Simulation summary

tetragonal RuIrNi2Si8 [P4/mmm]; PBEsol; density of states within about 0.4 eV of the Fermi level: 0.281 states/eV per atom; shear modulus (Hill average): 51.43 GPa; Young's modulus (Hill average): 140.5 GPa; elastic constant C11: 203.0 GPa; elastic constant C12: 154.2 GPa; elastic constant C13: 156.5 GPa
gamma-CuTi-type AgTi; HSE06 (remark: doubtful: it includes the strain energy of another functional's geometry); formation energy: -0.05 eV per atom [experiment: formation enthalpy = -3.199 kJ/mol (powder, direct synthesis calorimetry)]
tetragonal ZrMo5 [P4/mmm]; LDA; density of states within about 0.2 eV of the Fermi level: 0.600 states/eV per atom
tetragonal YAlO2S [P4mm]; BLYP; formation energy: -2.95 eV per atom